Computed values

L12 Fe3Ga in Pm-3m, +2% biaxial strain in the (001) plane by hybrid DFT (HSE06) => density of states within about 0.2 eV of the Fermi level 0.443 states/eV per atom, spin polarisation near the Fermi level -45.84 %, largest spin moment on one atom 3.073 μB, energy relative to the unstrained cell -12.74 meV/atom, mean in-plane stress, positive in tension -3.593 GPa [expt.: unstrained Fe3Ga (Fm-3m): ordered moment 2.5 μB (for Fe)]
CoInSi in P21/m by hybrid DFT (HSE06) (remark: without LO-TO splitting) => highest zone-center phonon 410 cm-1
NbGa3 in I4/mmm, -0.8% uniaxial strain along [001] by hybrid DFT (HSE06) => lowest optical phonon at the zone centre (negative if imaginary) 100.1 cm⁻¹
Ba2RuZnO6 in Fm-3m, +1% uniaxial strain along [111] by PBEsol+SOC (remark: not the ground state) => magnetic moment 0.20 μB/atom
LiBaBi in P6_3/mmc by DFT (r2SCAN) => electron effective mass 0.36 m_e
Mg2NbPd3 in P4/mmm by hybrid DFT (HSE06) => bulk modulus 128 GPa
ordered Sn0.75Si0.25O2 in Immm by DFT-PBEsol (remark: without LO-TO splitting) => highest zone-center phonon 797 cm-1
GaAl3As4 in P-43m, +3% biaxial strain in the (001) plane by DFT-PBEsol => calculated smallest direct gap 0.886 eV [expt.: unstrained Ga0.25Al0.75As (alloy, F-43m): smallest direct gap 2.42 eV (300 K, Schottky barrier photoresponse)]
BiSbF6 in Amm2 by PET-MAD-S 1.6 (machine-learned potential) => highest zone-centre vibration of the computed cell 449.3 cm⁻¹
YNi2B2C in I4/mmm, -2.4% biaxial strain in the (100) plane by DFT (LDA) => density of states within about 0.2 eV of the Fermi level 0.433 states/eV per atom
RbInO2 in R-3m by DFT (r2SCAN) (remark: doubtful) => hole mass (harmonic mean over directions) 1.368 m_e
Mg2LaAs2 in P-3m1 by DFT-PBEsol => elastic constant C33 105.3 GPa, elastic constant C44 51.17 GPa, Poisson's ratio (Hill average) 0.254, longitudinal speed of sound in a polycrystal 4.970 km/s, transverse speed of sound in a polycrystal 2.856 km/s, elastic Debye temperature 329.4 K
rock-salt InTe by PET-OMAD-S (machine-learned potential) => shear modulus (Hill average) 17.02 GPa, Young's modulus (Hill average) 45.38 GPa, elastic constant C11 77.64 GPa, elastic constant C12 29.16 GPa, elastic constant C44 13.39 GPa, Poisson's ratio (Hill average) 0.333
CaZnGa2 in R-3m by r2SCAN-L => density of states within about 0.2 eV of the Fermi level 0.340 states/eV per atom, mean Fermi velocity 7.431 10⁵ m/s
Heusler Co2MnGa in Fm-3m, +0.8% uniaxial strain along [110] by LDA+SOC => magnetic moment 1.01 μB/atom [expt.: Co2MnGa (Fm-3m): net moment 1.02 μB/atom (at 5 K, by SQUID magnetometry, on a single crystal)]
Pb2SiC3 in P3m1 by rev-vdW-DF2 (remark: doubtful: it includes the strain energy of another functional's geometry) => formation energy 1.14 eV/atom